First-principles data

Sn2AlCuP4 (I-4); r2SCAN; calculated band gap 1.0 eV
VBaN2 (Cmce); HSE06; calculated Eg^dir 1.31 eV
ZnCaNF (R-3m), element: Zn; PBEsol, harmonic; minimum PBEsol ω_opt at Γ (< 0 if imaginary) 121 cm-1; PBEsol maximum zone-center phonon frequency without the nonanalytic term 479 cm-1; PBEsol-calculated frequency of the lowest-lying cell-doubling phonon (negative for an unstable mode) 56 cm-1; largest imaginary phonon frequency from PBEsol (shown as negative, 0 if none) 0 cm-1; highest phonon frequency calculated with PBEsol 530 cm-1; PBEsol mean phonon frequency ⟨ω⟩ 271 cm-1
Li2Al (Cmcm); PBEsol; λ × mean-squared phonon energy 281 meV²; logarithmic average phonon frequency ω_log 23.3 meV
PtOsSc2 (Fm-3m); r2SCAN; enthalpy of formation -0.9 eV per atom
NbS2Cl2 (C2/m); r²SCAN, averaged at 300 K; ⟨mh*⟩ 3.12 m_0
SnInPt (F-43m); phonons alone in PBEsol, at 300 K; electron mean free path λ (300 K) 16.6 nm
BiTaO4 (bismuth tantalate) (C2/c); HSE06; calculated band gap 4.2 eV; vs observed: BiTaO4 (phase not stated): band gap = 2.7 eV
Sb8O11 (Imm2); HSE06; calculated Eg^dir 2.67 eV
rock-salt barium oxide (Fm-3m); r²SCAN+rVV10; enthalpy of formation -2.8 eV per atom; vs observed: formation enthalpy = -548 kJ/mol, or -2.84 eV/atom (quoted experimental value)
LiRuPdGe (Pnma); r2SCAN; ρ 9.19 g/cm³; cohesive energy per atom 4.40 eV per atom; total density of states (TDOS) at EF 0.335 per eV per atom
scheelite-type CsTcO4 (I41/a); r2SCAN; low-frequency dielectric constant 6